TlSbSn₂O₆ (Amm2, #38), (010) face, t_film = 8.6 Å / DFT-PBEsol / ionization energy 5.28 eV
2H-silicon, (0001) face, 9.5-Å-thick slab passivated with hydrogen / DFT-PBE / ionization energy 4.65 eV
AgCuCl₂ (P3m1, #156), (11-20) face, t_film = 3.9 Å / DFT-PBEsol / ionization energy 5.22 eV
zincblende aluminum phosphide, (110) face, t_film = 11.6 Å / DFT-r2SCAN / ionization energy 5.97 eV
Ge₂SbAuTe₅ (P3m1, #156), (11-20) face, t_film = 4.2 Å / DFT-PBE / ionization energy 4.29 eV
ordered PbS₀.₇₅Te₀.₂₅ (C2/m, #12), (100) face, t_film = 21.3 Å / DFT-PBE / ionization energy 5.13 eV
alpha-germanium selenide, 2D sheet, 4 ML / rVV10 / ionization energy 4.81 eV; vs observed: GeSe (orthorhombic (GeS-type, Pnma)): ionisation energy = 5.47 eV (photoemission)
aluminum antimonide (AlSb), (110) face, t_film = 4.4 Å / DFT-PBE / ionization energy 5.13 eV; vs observed: ionisation energy = 5.22 eV ((110) face)
ordered Sr₀.₅Ca₀.₅TiO₃ (I-42m, #121), (100) face, t_film = 10.8 Å / DFT-r2SCAN / ionization energy 6.52 eV
PbSnTe₂, film, in (110) orientation,, slab thickness ca. 10 Å, Miller indices {100} referred to the underlying cubic lattice / DFT (LDA) / ionization energy 4.31 eV
1T-hafnium disulfide (P-3m1, #164), 2D sheet, 4 ML / revPBE / ionization energy 6.27 eV
InGa₂As₃ (P3m1, #156), (11-20) face, t_film = 6.3 Å / vdW-DF-cx / ionization energy 5.00 eV
AlBN2, sheet / DFT (LDA) / ionization energy 5.51 eV
Ge (I4/mmm), (101) surface, 10.3 Å film, hydrogen-capped / DFT-PBE / ionization energy 4.33 eV
GaAlAsSb (P3m1), (11-20) surface, 8.5 Å film / HSEsol / ionization energy 5.52 eV
GaPN₂O (Cm, #8), (010) face, t_film = 13.2 Å / PBE0@PBE / ionization energy 8.59 eV
scandium oxide (Sc₂O₃) (R-3c, #167), (0001) face, t_film = 4.8 Å / DFT-PBEsol / ionization energy 3.98 eV
Al₄SiO₈ (C2/m, #12), (001) face, t_film = 14.8 Å / DFT (LDA) / ionization energy 6.88 eV
Sb4S3Se3 (Pmn21), sheet, 2 layers / PBE+D3(BJ) / ionization energy 5.23 eV
cubic CsO₄Cl, (001) face, t_film = 4.0 Å / PBE0@PBE / ionization energy 8.57 eV
In₃AlGa₂S₃Se₃, 2D sheet / HSE06@PBE (remark: doubtful) / ionization energy 6.14 eV
InScO3 (C2/m), (100) surface, 23.0 Å film / DFT-PBEsol / ionization energy 6.20 eV
ordered WS₁.₅Se₀.₅ (Cm, #8), 2D sheet, 2 ML / DFT-r2SCAN (remark: doubtful) / ionization energy 5.01 eV
ordered Cd₀.₅Zn₀.₅Te (P3m1, #156), (11-20) face, t_film = 9.0 Å / HSE06@PBE / ionization energy 5.86 eV